ScZrBi in #139 (biaxial ε$_∥$ = -1.5%, (110) plane) was studied in r2SCAN, where its average volume per atom equals 24 Å³/atom.
ordered FrNa$_{0.5}$Li$_{0.5}$Se in #115 was studied in PET-MAD-S 1.6 (machine-learned potential), where its average volume per atom equals 33 Å³/atom.
Within MACE-MPA-0 (machine-learned potential), LaCu$_3$O$_4$ in #223 (under 12 GPa) is found to have an average volume per atom of 11 Å³/atom.
Within r2SCAN+SOC, YZn$_2$Al in #194 is found to have an average volume per atom of 19 Å³/atom.
epsilon-Pu in Im-3m was studied in OFR2 (remark: not the ground state), where its average volume per atom equals 25 Å³/atom. As measured, Pu (P21/m) has a volume of 20.03 Å³/atom (diffraction).
Within PBEsol, Pb$_5$ZnSe$_5$Te in #143 is found to have an average volume per atom of 34 Å³/atom.
Within HSE06, Ge$_2$SiN$_4$ in #122 ([001] axis strained uniaxially by -2%) is found to have an average volume per atom of 11 Å³/atom.
Within PET-OMAD-S (machine-learned potential), SnSi$_5$CGe$_5$ in #156 is found to have an average volume per atom of 20 Å³/atom.
Cr$_2$RhPt in #65 was studied in r2SCAN (remark: not the ground state; doubtful), where its average volume per atom equals 13 Å³/atom.
Within PET-OMAD-S (machine-learned potential), Ca$_3$LaSe$_4$ in #65 is found to have an average volume per atom of 26 Å³/atom.
Within PBE, Mn$_5$CuBi$_3$ in #193 is found to have an average volume per atom of 18 Å³/atom.
Within WC, Lu$_3$InC in #221 (biaxial ε$_∥$ = +1.6%, (110) plane) is found to have an average volume per atom of 22 Å³/atom.
Within rVV10, Pb2In2S3Po2 in P-3m1 (+2.4% biaxial strain in the (0001) plane) is found to have an average volume per atom of 30 Å³/atom.
Zr$_5$W$_3$ in #123 was studied in r2SCAN, where its average volume per atom equals 20 Å³/atom.
ordered MgSe$_{0.125}$Te$_{0.875}$ in #25 was studied in PBEsol, where its average volume per atom equals 32 Å³/atom.
Within LDA, C$_3$H$_{20}$Cl$_2$N$_2$O$_5$Pt in #2 (under 1 GPa) is found to have an average volume per atom of 8 Å³/atom. When C3H20Cl2N2O5Pt (P-1) at ambient pressure is measured, the volume is 9.32 Å³/atom (150 K, diffraction).